Compound  Symmetry  System  Theory  Remark  Result  experimental value
CdHgS₂(0 1 0) surface  No. 26  14.3 Å film  PBEsol+D3(BJ)  -  valence band maximum below the vacuum level 5.87 eV  -
La₂MnIr₃  No. 166  substitutional silver on the iridium site, 1 in 12  HSE  -  average DOS within approximately ±0.4 eV of the Fermi level 0.495 states/eV per atom; spin polarization P close to the Fermi level 0.70 %; total spin moment ms of the cell 16.62 μ_B; maximum site-projected spin moment 4.195 μ_B  -
Ag₂MnI₄  No. 111  -  r2SCAN+D3(BJ)  -  maximum site-projected spin moment 4.520 μ_B  -
Au9CuIn2  P4/mmm  Ag substituting for Au (site 4 of 4), 1 in 18  rVV10  -  average DOS within approximately ±0.4 eV of the Fermi level 0.324 states/eV per atom  -
silver fluoride(101̄0) surface  No. 194  13.2 Å film  HSE12  doubtful  computed band gap 1.55 eV  bulk AgF (Fm-3m): band gap = 2.8 eV (4.8 K)
ZrPd₂Cu  No. 59  substitutional hafnium on the zirconium site, 1 in 8  HISS  -  average DOS within approximately ±0.4 eV of the Fermi level 0.318 states/eV per atom  -
Mg2Pd2Ag9Au3  Amm2  -  r²SCAN  doubtful: the k-mesh, or the interpolation on it, may be too coarse  average distance from each atom to its closest neighbor 2.849 angstrom; lattice parameter a 5.704 angstrom; lattice constant b 5.699 angstrom; lattice parameter c 16.72 angstrom  -
AuCu₇Sn₈  No. 10  -  MS-B86bl  -  average DOS within approximately ±0.4 eV of the Fermi level 0.326 states/eV per atom  -
Pb₃CdTe₄  No. 65  -  GGA-PBEsol  -  computed band gap 0.00 eV  -
Mn₂ZnO₆  No. 162  neutral missing manganese atom, 27-atom cell, from the pure elements  MS-PBEl  doubtful: it includes the strain energy of another functional's geometry  defect formation energy 9.61 eV  -
Pb₄SnSeTe₄(1 1 0) surface  No. 107  9.5 Å film  HSE  -  average distance from each atom to its closest neighbor 3.011 angstrom; slab thickness between the outermost nuclei 6.461 angstrom; minimum interatomic distance 2.707 angstrom  -
CaCoMnGe₂  No. 119  -  PET-OMat-S (machine-learned potential)  -  Hill-averaged shear modulus GH 44.80 GPa; aggregate Young's modulus Y (VRH) 114.6 GPa; C11 139.4 GPa; C12 46.65 GPa; C13 67.13 GPa; C33 136.7 GPa  -